DFT results

Q: What does PET-MAD-S 1.6+D3(BJ) (machine-learned potential) give for ordered Zn₀.₅Cd₀.₅S₀.₅Se₀.₅ in R3m?
A: The formation energy is -0.86 eV/atom.

Q: What does HSE06@PBE give for anti-Ruddlesden–Popper Ca₄Bi₂O?
A: The calculated band gap is 1.64 eV.

Task: estimate the DFT-LDA result for NbAl₂ in Fddd.
Answer: total DOS at the Fermi energy 1.110 states/eV per atom

Experiment gives unstrained BN (F-43m) a volume of 5.91 Å³/atom (diffraction).
Q: What does vdW-DF give for BN in P-6m2 (+3% biaxial strain in the (0001) plane)?
A: The average volume per atom is 10.2 Å^3/atom.

Q: What does r2SCAN meta-GGA give for aluminum (Al) in Im3̄m (remark: doubtful)?
A: The mean magnitude of the group velocity on the Fermi surface is 16.64 10⁵ m/s.

Task: estimate the DFT (PBE) result for Sc₃BTl in Pm3̄m.
Answer: near-Fermi-level density of states (DOS, window half-width ≈ 0.2 eV) 0.902 states/eV per atom

Q: What does PBEsol+U give for ThDy in Pm3̄m (remark: not the ground state; doubtful: the cell isn't fully relaxed)?
A: The magnetic moment is 2.16 μ_B/atom.

Q: What does DFT (PBE) give for PtNi5Al2 in R-3m (at 6 GPa)?
A: The average volume per atom is 11.8 Å^3/atom.

Q: What does rev-vdW-DF2 give for ordered VW₀.₅Mo₀.₅S₄ in P6̄m2?
A: The magnetic moment is 0.12 μ_B/atom.

Q: What does r2SCAN meta-GGA give for FeGa in Pm-3m?
A: The magnetic moment is 1.12 μ_B/atom.

Task: estimate the DFT (PBEsol) result for MnCoPt in I4mm (+1.5% biaxial strain in the (100) plane).
Answer: near-Fermi-level density of states (DOS, window half-width ≈ 0.4 eV) 1.182 states/eV per atom, largest local magnetic moment (spin contribution) 2.884 μ_B, strain-induced change in total energy 0.054 meV/atom and average of the two in-plane principal stresses (tension taken as positive) 0.627 GPa

Task: estimate the DFT (PBEsol) result for Hf₃Sn₃N₈ in R3̄m (+2% biaxial strain in the (11-20) plane, other dimensions held) (remark: doubtful).
Answer: strain-induced change in total energy 14.32 meV/atom

Task: estimate the DFT (PBEsol) result for TlAg₂I₃ in Cmcm (on the lattice of CsAg2I3) (remark: without LO-TO splitting).
Answer: highest Γ-point phonon frequency 160 1/cm

Measurements on unstrained PdSe2 (Pbca) find a band gap of 0.4 eV (powder, resistivity).
Q: What does DFT (PBE) give for pyrite palladium diselenide (-2.4% uniaxial strain along [110], other dimensions held)?
A: The calculated band gap is 0.00 eV.

Q: What does PBE+D3(BJ) give for TiSnS₄ in P3̄m1 (-1.6% biaxial strain in the (0001) plane) (remark: without LO-TO splitting)?
A: The highest Γ-point phonon frequency is 384 1/cm.

Q: What does DFT-LDA give for ordered In₀.₂₅Ga₀.₇₅Te in P3m1?
A: The near-Fermi-level density of states (DOS, window half-width ≈ 0.2 eV) is 0.027 states/eV per atom.

Task: estimate the r2SCAN+rVV10 result for ordered RuSi₀.₂₅Ge₀.₇₅ in R3 (remark: doubtful: it includes the strain energy of another functional's geometry).
Answer: formation energy -0.36 eV/atom

Q: What does DFT-LDA give for Sr₂PbZrO₆ in Fm3̄m (at 2.5 GPa)?
A: The calculated band gap is 2.82 eV.

Task: estimate the DFT (PBE) result for cesium tetrabromozincate (Cs₂ZnBr₄) in Pnma (+0.5% uniaxial strain along [010]).
Answer: calculated band gap 3.81 eV

Task: estimate the SevenNet-0 (machine-learned potential) result for ordered Na₀.₅Li₀.₅Ge₂O₃ in P3̄m1.
Answer: lowest optical-branch frequency at the BZ center (negative for an imaginary mode) -273.1 1/cm

Q: What does DFT-LDA give for AlB₂N₃ in Cmcm (remark: doubtful: it includes the strain energy of another functional's geometry)?
A: The formation energy is -1.17 eV/atom.

Q: What does DFT-LDA give for InSbSeTe₂ in C2/m (on the lattice of BiSbSeTe2)?
A: The near-Fermi-level density of states (DOS, window half-width ≈ 0.2 eV) is 0.271 states/eV per atom.

Q: What does r2SCAN meta-GGA give for Na3SbO4 in P-43n (+2% biaxial strain in the (111) plane)?
A: The me* is 0.43 m0.

Q: What does r2SCAN meta-GGA give for K₃SbBi₂O₉ in P4/mmm?
A: The average volume per atom is 13.9 Å^3/atom.